According to hybrid DFT (HSE06), Cu4SnSiTe6 (No. 1) has a calculated bandgap of 0.51 eV.
At the hybrid DFT (HSE06) level, Cr2VMo2O12 (Pbcn) shows a calculated bandgap of 0.00 eV.
According to DFT (r2SCAN), LaVC2 (No. 62) has a calculated bandgap of 0.00 eV.
At the DFT (r2SCAN) level, SrPbO3 (R-3c) shows a calculated bandgap of 0.78 eV. Experimentally, SrPbO3 (Pnma) has a band gap of 1.76 eV (optical).
At the DFT (r2SCAN) level, ScAlSe3 (No. 12) shows a calculated bandgap of 1.37 eV.
At the DFT (r2SCAN) level, In11(CN2)3N9 (P31m) shows a calculated bandgap of 0.56 eV.
According to DFT (r2SCAN), GeSBrCl (No. 33) has a calculated bandgap of 3.61 eV.
At the DD-r2SCANH with spin-orbit coupling level, YIn3S6 (P21/m) shows a calculated bandgap of 2.29 eV.